crystal & space group & system & theory & result & lab value \\
\hline
LaO3Rh & Pnma & - & rVV10 & heat of formation -2.4 eV/atom & - \\
cubic BaO3Sn & Pm-3m & - & r2SCAN0 & bulk elastic modulus 175 GPa & bulk modulus = 178 GPa (cubic perovskite, powder, high-pressure x-ray diffraction) \\
ilmenite-type NiO3Ti & - & - & revTPSS & μ_spin(Ni) 1.54 μ_B & ordered moment = 2.2 μB (trigonal, for Ni, 4.2 K) \\
H3O6RbSe2 & P2_12_12_1 & - & vdW-DF3-opt2 & heat of formation -1.1 eV/atom & - \\
tetragonal BaO4W & - & with r2SCAN cell and atomic positions & HLE17 & calculated E_g (direct) 4.89 eV & - \\
CdI2-type Te2Ti & - & - & MS2 & V/N 27 A^3/atom & volume = 26.76 Å³/atom (diffraction) \\
rock-salt LaS & Fm-3m & - & vdW-DF-cx & lattice parameter a 5.819 Å & a = 5.85 Å \\
zinc-blende GaAs & F-43m & - & optB88-vdW & lattice parameter a 5.735 Å & a = 5.653 Å (cubic zinc blende, XRD peak at bulk reference position) \\